Compound  Symmetry  Case  measured  Functional  Remark  Result
YCoF6  R-3  -  -  r2SCAN meta-GGA  -  computed band gap 0.00 eV
HgZn2Cd2STe4  P1  P1-ordered, unlike-pair fraction 50%  -  WC  doubtful: it includes the strain energy of another functional's geometry  formation energy -0.32 eV/atom
orthorhombic perovskite yttrium scandate  -  [100] axis strained uniaxially by +1.5%  -  SCAN  -  median energy of the optical transitions 8.799 eV
FeAlSi2  Cmcm  [001] axis strained uniaxially by +4.5%  -  PET-OMat-S (machine-learned potential)  -  volume 13.4 Å³/atom
C24H16S2  P21  -  volume = 10.48 Å³/atom (293 K, diffraction)  rVV10  -  volume 10.0 Å³/atom
Ti5Fe  Cmmm  -  -  DFT (PBEsol)  -  formation energy -0.13 eV/atom
PdNiF6  R-3  moments aligned in the same direction  -  AM05  -  volume 11.4 Å³/atom
Ac2HfN2S2  I4/mmm  [001] axis strained uniaxially by -1.5%  -  SevenNet-l3i5+D3(BJ) (machine-learned potential)  -  volume 19.1 Å³/atom
AuSbTe2  Amm2  -  -  PET-MAD-S 1.6 (machine-learned potential)  -  shear modulus (Hill average) 27.23 GPa; Young's modulus (Hill average) 70.92 GPa; Poisson's ratio (Hill average) 0.302; longitudinal speed of sound in a polycrystal 3.309 km/s; transverse speed of sound in a polycrystal 1.761 km/s; elastic Debye temperature 194.9 K
HfCoSi  Pnma  under biaxial strain of +2.4% in the (001) plane  -  PET-OMat-S (machine-learned potential)  -  energy relative to the unstrained cell 13.52 meV/atom; mean in-plane stress, positive in tension 6.013 GPa
Sr3NiO  Pm-3m  -  -  HSE06 hybrid DFT  doubtful: it includes the strain energy of another functional's geometry  formation energy -0.90 eV/atom
Ta4Mo3Ir  Pmmm  -  -  OFR2  -  volume 16.3 Å³/atom
Al6Te7Se  Pm  at 1.5 GPa  -  vdW-DF-cx  doubtful: the average over energy may be far from the value at the Fermi level itself, and can even change the other way  density of states within about 0.4 eV of the Fermi level 0.195 states/eV per atom
PbCd2SeTe2  P3m1  -  -  DFT-LDA  doubtful: the gap is so narrow that the bands may be inverted  electron effective mass 0.15 m_e
TiSTe  P3m1  +3.6% biaxial strain in the (0001) plane, other dimensions held  -  r²SCAN+D3(BJ)  -  energy relative to the unstrained cell 23.27 meV/atom; mean in-plane stress, positive in tension 4.306 GPa
Co2PdNi2  C2/m  -  -  EAM (force field)  -  shear modulus (Hill average) 55.61 GPa; Young's modulus (Hill average) 149.8 GPa; Poisson's ratio (Hill average) 0.347; longitudinal speed of sound in a polycrystal 4.994 km/s; transverse speed of sound in a polycrystal 2.418 km/s; elastic Debye temperature 354.1 K